Calculated properties

DFT-PBEsol predicts that ZrPt8 (I4/mmm, tetragonal) has a heat of formation of -0.51 eV/atom.
DFT-r2SCAN gives ZrNbRuC (P6_3mc, hexagonal) a computed bandgap energy of 0.00 eV.
HSE06@PBE gives RbAuSe (Cmcm, orthorhombic) (at the lattice parameters of CsAuSe) a computed bandgap energy of 2.56 eV.
DFT-r2SCAN gives Ti3TeSe5 (P31m, trigonal) (remark: doubtful: it includes the strain energy of another functional's geometry) a heat of formation of -1.22 eV/atom.
LAK gives NiPtAl2 (P4/mmm, tetragonal) (at the lattice parameters of RuPtAl2) a DOS near EF (about ±0.2 eV) of 0.403 states/eV per atom, an average Fermi velocity of 6.979 10⁵ m/s and a maximum spin magnetic moment on a single atom of 0.000 μB.
DFT-r2SCAN gives Bi12SnO20 (I23, cubic) (ε = -3.6% along [111], all other strain components zero) a min. optical phonon freq. at Γ (imag. as negative) of 48.37 cm^-1.
DFT-PBEsol gives Co4NiPd3Si4 (I-42m) (on the lattice of Pt4NiPd3Si4) a computed bandgap energy of 0.00 eV.
PET-OMat-S (machine-learned potential) gives In5As4Sb (I-4m2, tetragonal) (remark: without LO-TO splitting) a top zone-centre optical mode of 206 cm^-1.
PET-MAD-S 1.6 (machine-learned potential) gives LiBaP (P-6m2, hexagonal) a heat of formation of -1.08 eV/atom.
DFT-PBEsol gives WPd3In2 (P4/mmm, tetragonal) a DOS near EF (about ±0.2 eV) of 0.542 states/eV per atom, a GH of 53.59 GPa, a Hill-averaged Young's modulus of 145.8 GPa, a c11 of 242.0 GPa, a c12 of 126.0 GPa and a c13 of 154.9 GPa.
DFT-HSE06 gives CsTlY2Se4 (P-6m2) a heat of formation of -1.77 eV/atom.
DFT-PBEsol predicts that Ga3BP4 (Pmm2, orthorhombic) has an electron effective mass of 0.39 m0.
DFT-r2SCAN gives Y2LaInO (P4/mmm, tetragonal) (at the lattice parameters of Y2ScInO) a ρ × λ parallel to the c axis of 20.12 10⁻¹⁶ Ω m².
DFT-r2SCAN gives Pt2Pd2Mg (Immm, orthorhombic) an average volume per atom of 15.2 Å^3/atom.
SevenNet-0 (machine-learned potential) predicts that ScInN2 (P4/nmm, tetragonal) has a heat of formation of -0.83 eV/atom.
BEEF-vdW predicts that HfSn2S4Se2 (P-3m1, trigonal) has an average volume per atom of 26.4 Å^3/atom.
DFT-PBEsol gives Cu5InP (P4/mmm, tetragonal) a B0 of 135 GPa.
DFT-PBEsol gives LaAuGa2 (R-3m, rhombohedral) ((0001) plane strained biaxially by +3%) an average volume per atom of 21.9 Å^3/atom.
DFT (LDA) predicts that PtPbF6 (R-3) has an electron effective mass of 1.07 m0.
DFT (LDA) predicts that SnPtS2TeSe (C2/m, monoclinic) has a computed bandgap energy of 0.40 eV.
N12 predicts that YRuCu (Imma, orthorhombic) has a DOS near EF (about ±0.2 eV) of 0.640 states/eV per atom.
HSE06+D3(BJ) gives ZrVS4 (P2/m) an average volume per atom of 19.1 Å^3/atom.
DFT-PBEsol predicts that wolframite-type indium orthovanadate ((100) plane strained biaxially by +1.5%) has an average volume per atom of 11.1 Å^3/atom. In the lab, unstrained InVO4 (Cmcm) shows a volume of 13.53 Å³/atom (diffraction).
DFT (LDA) predicts that MgAuP (P4/nmm, tetragonal) has a DOS near EF (about ±0.2 eV) of 0.123 states/eV per atom.
SCAN+rVV10 gives WPtRu (P4/nmm, tetragonal) (remark: doubtful: it includes the strain energy of another functional's geometry) a heat of formation of -0.12 eV/atom.
r2SCAN-L predicts that ZrN (zirconium mononitride) (P-62m, hexagonal) has a DOS near EF (about ±0.2 eV) of 0.692 states/eV per atom.
HISS gives ScIn2S4 (Imma, orthorhombic) a DOS near EF (about ±0.4 eV) of 0.332 states/eV per atom.
SevenNet-l3i5 (machine-learned potential) predicts that Hg4Zn2SeTe5 (Cm, monoclinic) has a heat of formation of -0.27 eV/atom.
optB86b-vdW gives NiPtH6 (R-3, rhombohedral) a DOS near EF (about ±0.2 eV) of 0.156 states/eV per atom.
DFT (LDA) predicts that Ni2PdO4 (Cmmm, orthorhombic) has a magnetic moment per atom of 0.00 μB/atom.
PBEsol+SOC gives FeCo5 (P-62m, hexagonal) a magnetic moment per atom of 1.69 μB/atom.
DFT-PBEsol predicts that LaY2HfO (P4/mmm, tetragonal) has an average volume per atom of 22.6 Å^3/atom.